First-principles data

1. scandium orthoaluminate perovskite in Pnma, biaxially strained by +0.75% in the (010) plane: PBEsol unit-cell parameter a 5.265 Å, b lattice parameter 7.160 Å, cell parameter along the c axis 4.962 Å, volumetric mass density 4.259 g/cm³, average distance from each atom to its closest neighbor 1.932 Å, shortest O–neighbor distance in the first coordination shell 1.895 Å [experimental value: ScAlO3 (Pnma): a = 5.231, b = 7.2, c = 4.936 Å (293 K, diffraction, on the paper's own axes); unstrained ScAlO3 (perovskite, Pnma): density 4.28 g/cm³]
2. rock-salt rubidium bromide in Fm-3m, -3% strain along [001], no Poisson relaxation: r2SCAN+D3(BJ) harmonic average of the effective mass of holes over crystal directions 1.316 m0, E_strain 5.255 meV atom⁻¹, σ_uniaxial (tensile > 0) -1.447 GPa